{"formula": "GaCo2Sc3", "sg": "P4/mmm", "case": "uniaxial strain ε = -2.4% along [001]", "xc": "DFT (r2SCAN)", "cell length a [Å]": 3.221, "c [Å]": 9.593, "crystal density [g/cm^3]": 5.381, "mean nearest-neighbour (NN) spacing [Å]": 2.736, "shortest Ga–neighbor distance in the first coordination shell [Å]": 2.879, "longest Ga–neighbour distance in the first coordination sphere [Å]": 3.221}
{"formula": "paratellurite (TeO2)", "case": "uniaxial strain ε = -1.2% along [100]", "lab value": "unstrained TeO2 (alpha-TeO2 tetragonal, P41212): highest zone-centre phonon 784 cm⁻¹ (single crystal, polarized Raman)", "xc": "DFT (PBEsol)", "remark": "without LO-TO splitting", "highest optical phonon frequency at Γ [cm⁻¹]": 723}
{"formula": "Al3Cu3Pt2", "sg": "P-62m", "xc": "revTPSS", "D(E) averaged from about 0.2 eV below to about 0.2 eV above E_F [states/eV per atom]": 0.271}
{"formula": "GaAlIn4P2As4", "sg": "Cm", "xc": "DFT (PBEsol)", "volume [Å³ per atom]": 25}
{"formula": "Zn2Ni5FeC2", "sg": "I4/mmm", "xc": "PET-OMat-S (machine-learned potential)", "G_VRH [GPa]": 76.90, "E_VRH [GPa]": 204.5, "highest Γ-point phonon frequency of the simulation cell [cm⁻¹]": 795.3, "Fe3ZnC–Ni3ZnC mixing energy (Pm-3m endmembers as reference) [meV atom⁻¹]": -2.327, "ν_H": 0.330, "aggregate compressional wave velocity V_P [km s⁻¹]": 6.183}
{"formula": "Zn2SiO4-III", "sg": "Pnma", "case": "biaxially strained by -1% in the (010) plane", "lab value": "unstrained Zn2SiO4 (willemite, R-3): band gap 5.4 eV", "xc": "hybrid DFT (HSE06)", "calculated E_g (direct) [eV]": 4.714}
{"formula": "Ni2Pt2GeSi", "sg": "P4mm", "xc": "hybrid DFT (HSE06)", "formation energy from the elements [eV atom⁻¹]": -0.6}
{"formula": "SiSe2", "sg": "P6322", "lab value": "SiSe2 (bulk chain structure of edge-sharing tetrahedra, Ibam): highest zone-centre phonon 515 cm⁻¹ (Raman)", "xc": "hybrid DFT (HSE06)", "remark": "without LO-TO splitting", "highest optical phonon frequency at Γ [cm⁻¹]": 457}